We ran HSE06+D3 on monoclinic ordered HfS<sub>1.5</sub>Te<sub>0.5</sub> (Pm) and found that its lattice constant a is 6.400 Å, its lattice constant b is 3.698 Å, its lattice constant c is 6.384 Å, its density is 6.384 g/cm³, its mean distance to the nearest neighbour is 2.583 Å and its β of the conventional cell is 90.62 °.

When the (11-20) surface of La4N2O (R-3m) (3.6 Å film) is calculated with hybrid DFT (HSE06), the density of states within about 0.2 eV of the Fermi level is 0.905 states/eV per atom.

When tetragonal FrK<sub>2</sub>NbO<sub>4</sub> (I-42m) is calculated with DFT-PBEsol, the elastic constant C33 is 33.07 GPa, the elastic constant C44 is 10.73 GPa, the Poisson's ratio (Hill average) is 0.352, the longitudinal speed of sound in a polycrystal is 3.234 km/s, the transverse speed of sound in a polycrystal is 1.546 km/s and the elastic Debye temperature is 186.1 K.

When rhombohedral MnFeNi<sub>2</sub>(11-20) (R3m) (6.1 Å thick layer) is calculated with hybrid DFT (HSE06) (remark: doubtful: the result may owe much to the strain of another method's geometry), the density of states within about 0.2 eV of the Fermi level is 0.153 states/eV per atom, the spin polarisation near the Fermi level is 15.11 % and the largest spin moment on one atom is 4.064 μB.

We ran hybrid DFT (HSE06) on the Li<sub>Ga</sub> defect in tetragonal CaZn<sub>3</sub>Ga (I4mm) (sublattice concentration 1/5) and found that its density of states within about 0.4 eV of the Fermi level is 0.365 states/eV per atom.

We ran r2SCAN+SOC on the Hf<sub>Sc</sub> defect in cubic Mg<sub>7</sub>Sc (Fm-3m) (sublattice concentration 1/8) and found that its density of states within about 0.4 eV of the Fermi level is 0.679 states/eV per atom.

When the neutral v<sub>Pd</sub> defect in rhombohedral MgLaPd<sub>2</sub> (R-3m) (64-atom simulation cell, with respect to the elemental phases) is calculated with hybrid DFT (HSE06) (remark: doubtful: it includes the strain energy of another functional's geometry), the formation energy is 1.7 eV.

When the neutral v<sub>Si</sub> defect in tetragonal Y<sub>4</sub>SiSe<sub>3</sub> (I4/mmm) (32-atom simulation cell, with respect to the elemental phases) is calculated with DFT-PBEsol, the formation energy is 2.5 eV.

We ran DFT (r2SCAN) on ZrAuGa (Pnma) and found that its lattice constant a is 6.765 Å, its lattice constant b is 4.050 Å, its lattice constant c is 7.895 Å, its density is 10.99 g/cm³, its mean distance to the nearest neighbour is 2.655 Å and its shortest distance between two atoms is 2.580 Å.

When the neutral v<sub>Pu</sub> defect in cubic PuIr<sub>2</sub> (Fd-3m) (24-atom supercell, Pu-rich conditions) is calculated with BEEF-vdW (remark: doubtful: it includes the strain energy of another functional's geometry), the formation energy is 3.3 eV.

When a neutral H interstitial in rock-salt ZrN (Fm-3m) (32-atom cell, N-rich) is calculated with rev-vdW-DF2 (remark: doubtful: it includes the strain energy of another functional's geometry), the formation energy is 1.4 eV.

When orthorhombic Ti<sub>12</sub>Mo<sub>2</sub>FeNi (Cmmm) is calculated with DFT (r2SCAN), the formation energy is -0.1 eV per atom.

We ran DFT (r2SCAN) on the P<sub>Se</sub> defect (next to 6 Pb) in orthorhombic Pb<sub>3</sub>SnS<sub>2</sub>Se<sub>2</sub> (Pmm2) (sublattice concentration 1/8) and found that its lattice constant a is 4.263 Å, its lattice constant b is 6.016 Å, its lattice constant c is 8.511 Å, its mean distance from the doped site to its 6 nearest neighbours is 2.922 Å and its change in volume per atom is -1.781 %.

When orthorhombic W<sub>2</sub>AlGe<sub>3</sub> (Amm2) is calculated with r2SCAN+SOC, the density of states within about 0.4 eV of the Fermi level is 0.312 states/eV per atom and the energy of mixing from WGe2 and WAl2 in the I4/mmm structure is -74.19 meV/atom.

When an atomically thin sheet of α-SnSe (Pnma) (3L) is calculated with r2SCAN+rVV10, the ionization potential is 4.6 eV. As measured, SnSe (orthorhombic (GeS-type, Pnma)) has an ionisation energy of 4.92 eV ((100) face, XPS secondary cut-off).

We ran SevenNet-l3i5 (machine-learned potential) on rhombohedral YCo<sub>2</sub>Zn(11-20) (R3m) (6.0 Å thick layer) and found that its surface energy is 1.5 J/m².

When the (100) surface of Sc5NO5 (C2/m) (4.7 Å film) is calculated with hybrid DFT (HSE06) (remark: doubtful: it includes the strain energy of another functional's geometry), the surface energy is 2.6 J/m².

When the neutral v<sub>Te</sub> defect (site 1 of 5) in triclinic CdHg<sub>5</sub>SeTe<sub>5</sub> (P1) (24-atom simulation cell, with respect to the elemental phases) is calculated with DFT-PBEsol, the formation energy is 1.5 eV.

When the C<sub>N</sub> defect in anti-ReO3-type Na<sub>3</sub>N (sublattice concentration 1/8) is calculated with revTPSS (remark: doubtful: it includes the strain energy of another functional's geometry), the substitution energy is 2.8 eV.

When a neutral Cl interstitial in NaMnCl3 (R-3) (30-atom cell) is calculated with DSH, the calculated widest gap near the Fermi level is 3.989 eV, the calculated gap between filled and empty levels is 2.281 eV, the net spin moment of the cell is 29 μB and the largest spin moment on one atom is 4.700 μB.

We ran DFT (r2SCAN) on hexagonal ZrCoHg (P-62m) (remark: doubtful: the cell isn't fully relaxed) and found that its net magnetic moment is 0.3 μB per atom.

When monoclinic SnGe<sub>5</sub>SSe<sub>5</sub> (Pm) is calculated with DFT (r2SCAN), the calculated widest gap near the Fermi level is 0.237 eV and the calculated gap between filled and empty levels is 0.237 eV.

When tetragonal Pb<sub>2</sub>FeTaO<sub>6</sub>(100) (I4/m) (11.2 Å thick layer) is calculated with DFT (r2SCAN) (remark: not the ground state), the electron affinity is 4.4 eV.

We ran DFT-PBEsol on the neutral K<sub>i</sub> defect in hexagonal KAs<sub>4</sub>O<sub>6</sub>Br (P6/mmm) (36 atoms/cell) and found that its calculated widest gap near the Fermi level is 2.951 eV and its calculated gap between filled and empty levels is 0.000 eV.